Q: What does r2SCAN+D3(BJ) give for CH7N7O4 in Pc?
A: The V/N is 9 A^3/atom.
In the lab, it shows a volume of 9.59 Å³/atom (293 K, diffraction).

Task: estimate the HSE06 result for Zn₄Li₁₀O₉ in #137 (biaxial ε∥ = +1.5%, (001) plane).
Answer: cell parameter a 9.831 Å, unit-cell parameter c 4.572 Å, mass density 3.569 g/cm^3, average nearest-neighbor distance ⟨dNN⟩ 1.932 Å, shortest Zn–neighbor distance in the first coordination shell 1.985 Å and distance from zinc to the furthest atom in its first coordination sphere 2.014 Å

Task: estimate the vdW-DF-cx result for Ru₃Ge₄ in #166 (remark: doubtful: it includes the strain energy of another functional's geometry).
Answer: formation enthalpy 0.0 eV/atom

Task: estimate the r²SCAN result for Ba₂OTe in #129 (biaxial ε∥ = -2%, (001) plane).
Answer: calculated lowest direct bandgap 2.193 eV
In the lab, Ba2OTe (P4/nmm) shows an optical gap of 2.93 eV (for light polarised perpendicular to c, at an unstated temperature, by optical absorption, on a thin flake of a single crystal).

Task: estimate the GGA-PBEsol result for Nb₅TiSi₃ in #146.
Answer: calculated E_gap 0.0 eV

Q: What does r²SCAN give for ZrCuAl in Imma (+1.5% uniaxial strain along [010])?
A: The cell parameter a is 5.098 Å, the unit-cell parameter b is 5.323 Å, the unit-cell parameter c is 7.218 Å, the mass density is 6.165 g/cm^3, the average nearest-neighbor distance ⟨dNN⟩ is 2.707 Å and the shortest Cu–neighbor distance in the first coordination shell is 2.549 Å.

Task: estimate the MACE-MPA-0 (machine-learned potential) result for LiHg2GaTe4 in I-4.
Answer: bulk modulus K 26 GPa

Q: What does rVV10 give for C₃₄H₂₆ in #2 (at 0.5 gigapascals)?
A: The cell parameter a is 6.232 Å, the unit-cell parameter b is 7.950 Å, the unit-cell parameter c is 11.29 Å, the mass density is 1.325 g/cm^3, the average nearest-neighbor distance ⟨dNN⟩ is 1.132 Å and the shortest H–neighbor distance in the first coordination shell is 1.088 Å.

Q: What does PET-MAD-S 1.6 (machine-learned potential) give for Zn₄SSe₂Te in #25?
A: The VRH shear modulus G is 29.41 GPa, the modulus of elasticity (Hill average) is 75.67 GPa, the Poisson's ratio (Voigt–Reuss–Hill average) is 0.286, the polycrystalline P-wave velocity is 4.358 km s⁻¹, the S-wave velocity of the polycrystalline material is 2.384 km s⁻¹ and the ΘD (elastic) is 277.4 K.

Task: estimate the PET-OMAD-S (machine-learned potential) result for PtRh₂Sc₃ in #123.
Answer: bulk modulus K 140 GPa

Task: estimate the GGA-PBEsol result for VNb₄ in #87.
Answer: electronic DOS in a window of about ±0.2 eV centered on the Fermi energy 1.540 states/eV per atom

Task: estimate the GGA-PBEsol result for InAl4As4Sb in I-4m2 (at 4 GPa).
Answer: absorption edge at α = 10 μm⁻¹ 2.315 eV, reflectance at 589 nm 36.47 %, n at 589 nm 4.031, extinction coefficient k at 589 nm 0.263, n at 193 nm 1.012 and extinction coefficient k at 193 nm 2.535

Task: estimate the r2SCAN+D3(BJ) result for CS₂ in #60.
Answer: directionally averaged hole effective mass (harmonic mean) 1.209 m_e

Task: estimate the LDA result for 1T-NbSe₂ in #164 ([1-100] axis strained uniaxially by +2.4%).
Answer: electronic DOS in a window of about ±0.2 eV centered on the Fermi energy 0.638 states/eV per atom and mean Fermi velocity ⟨vF⟩ 4.260 10⁵ m/s

Q: What does PBEsol+D3(BJ) give for Ga₃Se₂S in #156 (biaxial ε∥ = +0.75%, (0001) plane)?
A: The V/N is 22 A^3/atom.

Task: estimate the r²SCAN result for Na₄KBr₅ in #71.
Answer: calculated E_gap 4.9 eV

Task: estimate the GGA-PBEsol result for Al₂YBP₄ in #44.
Answer: electronic DOS in a window of about ±0.2 eV centered on the Fermi energy 0.310 states/eV per atom

Task: estimate the r²SCAN result for WNa₂F₆ in #71.
Answer: formation enthalpy -2.7 eV/atom

Q: What does Hartree-Fock give for Ag₄C₄N₄Te₃S in #6 (biaxial ε∥ = +1.5%, (001) plane)?
A: The median optical transition energy is 13.10 eV.

Q: What does LDA give for Li₄BaAs₂ in #166 (keeping the BaLi₄Sb₂ lattice) (remark: doubtful)?
A: The average electron effective mass is 0.39 m_e.

Task: estimate the GGA-PBEsol result for Al₃Co₂ in #164 (biaxial ε∥ = -2%, (11-20) plane).
Answer: V/N 13 A^3/atom

Q: What does PET-OMat-S (machine-learned potential) give for Ni₄VS₄ in #121?
A: The single-crystal elastic constant C44 is 46.43 GPa, the Poisson's ratio (Voigt–Reuss–Hill average) is 0.322, the polycrystalline P-wave velocity is 5.865 km s⁻¹, the S-wave velocity of the polycrystalline material is 3.008 km s⁻¹ and the ΘD (elastic) is 404.0 K.

Q: What does r²SCAN give for TiMnF₆ in #2 (ε_biax = -3% in the (010) plane, all other strains zero) (remark: doubtful)?
A: The directionally averaged hole effective mass (harmonic mean) is 2.088 m_e.

Task: estimate the PBEsol+DMFT result for HfFe2B2 in I4/mmm (+1.5% biaxial strain in the (001) plane, other dimensions held).
Answer: maximum PM-phase persistent d-shell moment 0.809 μB, maximum equal-time d-shell moment 1.901 μB and quasiparticle mass renormalisation 1.977

Task: estimate the GGA-PBEsol result for TiCu₂N₂ in #164.
Answer: bulk modulus K 199 GPa

Q: What does CHGNet 0.3.0+D3(BJ) (machine-learned potential) give for MoMgN₂ in #194 (biaxial ε∥ = +3%, (0001) plane)?
A: The strain energy per atom is 20.31 meV atom⁻¹ and the mean in-plane normal stress in the tension-positive convention is 11.28 GPa.

Q: What does PET-OMat-S (machine-learned potential) give for PdCoMn₂ in #123?
A: The V/N is 14 A^3/atom.

Task: estimate the GW (G₀W₀@r2SCAN) result for NbBi₂LiSe₆ in #12 (remark: doubtful).
Answer: calculated E_gap 0.8 eV

Q: What does SG4 give for tetragonal Mo₂B in #140?
A: The electronic DOS in a window of about ±0.2 eV centered on the Fermi energy is 0.686 states/eV per atom.

Task: estimate the MN12-L result for Bi2O3 in P-421c.
Answer: calculated E_gap 2.1 eV
Experiment gives it a band gap of 2.58 eV (β, tetragonal).

Q: What does GGA-PBEsol give for Al₂CuNiCo in #156 (at 9 gigapascals)?
A: The V/N is 12 A^3/atom.

Task: estimate the GGA-PBEsol result for Al₄Rh₂Mn in #166 (keeping the MnCo₂Al₄ lattice).
Answer: electronic DOS in a window of about ±0.2 eV centered on the Fermi energy 0.346 states/eV per atom, spin polarization near the Fermi level -16.55 %, largest on-site spin moment 2.676 μB, MCA energy (positive for easy-axis anisotropy) 0.007 meV atom⁻¹, Ku 0.091 MJ/m³ and orbital moment of the most magnetic element 0.029 μB